DFT results

crystal  symmetry  system  theory  remark  result  experimental value
TaW₃S₇Se  Pm  P_S (site 5 of 7), 1/28 substitution  r2SCAN+D3(BJ)-ATM  -  substitution energy 2.11 eV  -
In2SnTeO8  Cmmm  (100) surface, 10.0 Å film  HISS+SOC  doubtful: the gap is so narrow that the bands may be crossed or inverted  computed band gap 0.12 eV  -
α-SrSiO₃  -  H_O (site 4 of 5), 1/18 substitution  PBEsol  -  substitution energy 6.78 eV  -
hafnium titanium platinum selenide HfTiPt₂Se₈  -  Nb_Pt (site 1 of 2) in a sheet, 1/4 substitution  rMS-RPBEl  -  ionization potential 4.99 eV  -
RbUO3  Pm-3m  K substituting for Rb, 1 in 7  HSE06  doubtful  computed widest gap near the Fermi level 3.401 eV  -
GaAl₄B₃N₈  Cm  v_Al⁰ (site 1 of 4), supercell size: 32 atoms  r2SCAN+D4  doubtful: the cell, or its vacuum, may be too small for this result  net spin moment of the cell 1 μB; largest spin moment on one atom 0.560 μB  -
Sr₂SeBr₂  R3̄m  -  r2SCAN  -  hole mass (harmonic mean over directions) 1.017 m_e  -
ZrSeTe  P6₃mc  2D slab, layer count 5  HSE06+D3(BJ)  -  ionization potential 5.11 eV  -
HgTeSe₂  -  As_Se in a sheet, 1/24 substitution  SevenNet-0 (machine-learned potential)  -  substitution energy 0.36 eV  -
Fe₂P₂O₇  C2/m  v_O⁰ (site 1 of 3), supercell size: 33 atoms  SCAN0  -  computed gap between filled and empty levels 4.897 eV; net spin moment of the cell 24 μB; largest spin moment on one atom 3.754 μB  -
α-TiCl₃  R3̄  -  rev-vdW-DF2  -  volume 22.3 Å³/atom  volume 24.04 Å³/atom (diffraction)
Zr₅Si₂As  Fmmm  Siᵢ⁰, supercell size: 32 atoms  LDA  -  density of states within about 0.4 eV of the Fermi level 0.712 states/eV per atom  -
AuCuInSn₃ intermetallic  P3m1  v_Au⁰ (next to 1 Au, 1 In and 6 Sn), supercell size: 36 atoms  vdW-DF3-opt2  -  density of states within about 0.4 eV of the Fermi level 0.420 states/eV per atom  -
Te2Se  R3m  Sb substituting for Se, 1 in 16  rVV10  -  substitution energy 0.71 eV  -
thortveitite-type Sc₂Ge₂O₇(110) surface  -  thickness t = 10.3 Å  r2SCAN+D3(BJ)-ATM  -  computed smallest direct gap 4.830 eV  -
Heusler TiCo₂Al  Fm3̄m  Pt_Co, 1/16 substitution  r2SCAN+rVV10  -  density of states within about 0.4 eV of the Fermi level 0.322 states/eV per atom; net spin moment of the cell 9 μB; largest spin moment on one atom 1.032 μB  -